AM05 run on tetragonal Al3 Ge3 Ni4 Ta2 (I4/mmm) finished: formation energy = -0.3 eV/atom
rVV10 run on monoclinic O5 Pt2 S1 Si2 (Cm) (remark: doubtful) finished: hole mass (harmonic mean over directions) = 0.769 m_e
DFT (PBEsol) run on hexagonal Ba1 Pt1 Se1 (P6₃/mmc) finished: volume = 25 Å³/atom
HSE06 hybrid DFT run on cubic Fe1 Ga2 Mn1 (Fm3̄m) finished: density of states within about 0.2 eV of the Fermi level = 0.323 states/eV per atom, spin polarisation near the Fermi level = -21.41 %, largest spin moment on one atom = 4.051 μB
DFT (PBEsol) run on rhombohedral C1 Ta1 Zr1 (R3m) finished: elastic constant C13 = 116.0 GPa, elastic constant C33 = 309.2 GPa, elastic constant C44 = 22.67 GPa, Drude plasma energy (mean over directions) = 4.683 eV, Drude plasma energy (in the basal plane) = 4.399 eV, Drude plasma energy (along c) = 5.204 eV
vdW-DF3-opt1 run on trigonal Cu1 I1 (P3̄m1) (remark: without LO-TO splitting) finished: highest zone-center phonon = 169 cm-1 [expt.: Cu1 I1 (F-43m): highest zone-centre phonon = 133 cm⁻¹ (single crystal, 80 K, Raman)]
HSE06 hybrid DFT run on trigonal Au3 K1 S2 (P3̄m1) finished: calculated band gap = 2.7 eV
HISS run on orthorhombic H4 K1 Po4 Rb3 (Imm2) (remark: doubtful) finished: calculated band gap = 0.6 eV
DFT (PBEsol) run on monoclinic O3 Pb1 Ti1 (P2₁/m) finished: formation energy = -2.4 eV/atom [expt.: O3 Pb1 Ti1 (P4mm): formation enthalpy = -1195 kJ/mol (298 K)]
r2SCAN meta-GGA run on CdSiP2 (I-42d), -1% biaxial strain in the (001) plane finished: calculated smallest direct gap = 1.715 eV [expt.: unstrained CdSiP2 (chalcopyrite, I-42d): smallest direct gap = 2.75 eV (300 K, electroreflectance)]
r2SCAN meta-GGA run on orthorhombic Ag1 Au1 Li2 S4 Ti1 (I222) (remark: without LO-TO splitting) finished: highest zone-center phonon = 412 cm-1
r²SCAN+rVV10 run on PtO (P42/mmc) finished: calculated band gap = 0.0 eV [expt.: PtO (phase not stated): band gap = 1.3 eV (anodic passive film on the metal)]